{"compound": "LiGaO2", "space_group": "I41/amd", "system": "(001) surface, 8.5 Å film", "method": "LDA", "ionization potential (IP) [eV]": 5.91}
{"compound": "stibnite Sb2S3", "space_group": "Pnma", "system": "sheet, 3 layers", "method": "LDA", "ionization potential (IP) [eV]": 5.55}
{"compound": "GeSi2N4 (010)", "space_group": "P21/m", "system": "d_slab = 7.4 Å", "method": "rSCAN", "ionization potential (IP) [eV]": 6.15}
{"compound": "monoclinic In2Ge2O7 (110)", "system": "d_slab = 16.0 Å", "method": "TPSS", "ionization potential (IP) [eV]": 7.41}
{"compound": "Ge4S3Se5 (100)", "space_group": "C2", "system": "d_slab = 15.3 Å", "method": "HSE06@PBE", "ionization potential (IP) [eV]": 6.36}
{"compound": "Al2TeSe", "system": "2D form", "method": "WC", "remark": "doubtful", "ionization potential (IP) [eV]": 5.05}
{"compound": "GaIn2N3 (100)", "space_group": "Cmc21", "system": "d_slab = 5.2 Å", "method": "LDA", "ionization potential (IP) [eV]": 5.22}
{"compound": "SnPbGe2", "space_group": "Pmn21", "system": "(100) surface, 4.4 Å film", "method": "PBEsol", "ionization potential (IP) [eV]": 4.47}
{"compound": "Pb3Se2Te", "space_group": "C2/c", "system": "(010) surface, 19.8 Å film", "method": "r2SCAN", "ionization potential (IP) [eV]": 4.78}
{"compound": "PtS2", "space_group": "P-3m1", "system": "2D form, 1-layer-thick film", "method": "LDA", "ionization potential (IP) [eV]": 6.53}
{"compound": "rutile SnO2", "space_group": "P42/mnm", "system": "(001) surface, 4.8 Å film", "lab value": "SnO2 (P42/mnm): ionisation energy = 7.9 eV", "method": "SCAN", "ionization potential (IP) [eV]": 6.58}
{"compound": "Na4H3F (110)", "space_group": "P4/mmm", "system": "d_slab = 7.1 Å", "method": "PBEsol+D3(BJ)", "ionization potential (IP) [eV]": 4.23}
{"compound": "Pt2HfS6", "system": "2D form", "method": "r2SCAN", "ionization potential (IP) [eV]": 6.49}
{"compound": "Zr2HfS6 (11-20)", "space_group": "P-3m1", "system": "d_slab = 4.7 Å", "method": "PBE", "ionization potential (IP) [eV]": 5.18}
{"compound": "WSSe", "system": "substitutional Cr impurity at the W site (Cr_W) in a sheet, 14.3% Cr-doped", "method": "PBEsol", "remark": "doubtful", "ionization potential (IP) [eV]": 5.12}
{"compound": "wurtzite AlSb (11-20)", "system": "d_slab = 6.5 Å", "lab value": "AlSb (F-43m): ionisation energy = 5.2 eV", "method": "PBE+D3", "ionization potential (IP) [eV]": 5.05}
{"compound": "MgCd2O3", "space_group": "P3m1", "system": "(11-20) surface, 5.2 Å film", "method": "HSE06", "ionization potential (IP) [eV]": 6.37}
{"compound": "alpha-GeSe", "system": "2D form, 3-layer-thick film", "lab value": "GeSe (orthorhombic layered, Pnma): ionisation energy = 5.48 eV (XPS)", "method": "HSE06@PBE", "ionization potential (IP) [eV]": 4.81}
{"compound": "B2AsSb", "space_group": "R3m", "system": "(11-20) surface, 3.5 Å film", "method": "HSE06", "ionization potential (IP) [eV]": 5.67}
{"compound": "Sr2NF", "system": "(11-20) film, about 8 Å thick ({110} on the underlying cubic axes), with H for the outermost F", "method": "PBE+D3(BJ)", "ionization potential (IP) [eV]": 2.20}
{"compound": "NbYO4 (001)", "space_group": "P2/c", "system": "d_slab = 13.1 Å", "method": "revPBE", "ionization potential (IP) [eV]": 7.06}
{"compound": "NaAg2SbS4", "space_group": "I-42m", "system": "(100) surface, 15.2 Å film", "method": "PBE+D3(BJ)", "ionization potential (IP) [eV]": 5.35}
{"compound": "GeBiSbTe4", "space_group": "P21/m", "system": "2D form, 1-layer-thick film", "method": "HSE06@PBE", "ionization potential (IP) [eV]": 5.17}
{"compound": "SnPbOF2 (100)", "space_group": "Pmmn", "system": "d_slab = 11.9 Å", "method": "PBEsol", "ionization potential (IP) [eV]": 5.88}
{"compound": "HfO2 (100)", "space_group": "P42/nmc", "system": "d_slab = 7.1 Å", "method": "PBEsol", "ionization potential (IP) [eV]": 5.77}
{"compound": "LiCuS", "space_group": "P63/mmc", "system": "(11-20) surface, 3.9 Å film", "method": "r²SCAN+D3(BJ)", "ionization potential (IP) [eV]": 4.19}
{"compound": "InVC2", "space_group": "R3m", "system": "(11-20) surface, 8.5 Å film", "method": "PBEsol", "ionization potential (IP) [eV]": 4.15}
{"compound": "Sc2Sb2SeTe5", "space_group": "Cm", "system": "2D form, 1-layer-thick film", "method": "PBE+D3(BJ)", "remark": "doubtful", "ionization potential (IP) [eV]": 4.94}
{"compound": "Sc2TiSiO7", "space_group": "Cm", "system": "(010) surface, 12.9 Å film", "method": "PBE", "ionization potential (IP) [eV]": 6.22}
{"compound": "Sb2S2BrI", "space_group": "Pmn21", "system": "2D form, 1-layer-thick film", "method": "r²SCAN+rVV10", "ionization potential (IP) [eV]": 5.88}
{"compound": "BiSbSTe2", "space_group": "R3m", "system": "2D form, 2-layer-thick film", "method": "PBE0@PBE", "remark": "doubtful", "ionization potential (IP) [eV]": 5.24}
{"compound": "1T-HfSe2", "space_group": "P-3m1", "system": "sheet, 4 layers", "method": "r2SCAN", "ionization potential (IP) [eV]": 5.78}